DFT results

formula, space group, system, method, calculated band gap [eV], lab value
(100)-oriented AuP₄Sn₅ surface, "I4/mmm, tetragonal", slab thickness = 5.9 Å, DFT (r2SCAN), 0.00, -
CoCu₃Pt₃, "R3m, rhombohedral", -, DFT-PBEsol, 0.00, -
(112̄0)-oriented LuNaSe₂ surface, "R3̄m, rhombohedral", slab thickness = 10.0 Å, DFT-PBEsol, 1.62, -
AgGa₂Pd₆, "Fmmm, orthorhombic", -, MS2, 0.00, -
(010)-oriented ordered Zr₀.₅Ti₁.₅N surface, "Amm2, orthorhombic", slab thickness = 10.4 Å, hybrid DFT (HSE06), 0.00, -
Cd2ZnSeTe2, Cmc21, -, hybrid DFT (HSE06), 1.67, -
EuH₂, "Pnma, orthorhombic", -, hybrid DFT (HSE06), 1.49, band gap 1.85 eV (optical absorption)
HgS₂Zr, "C2/c, monoclinic", -, DFT (LDA), 0.00, -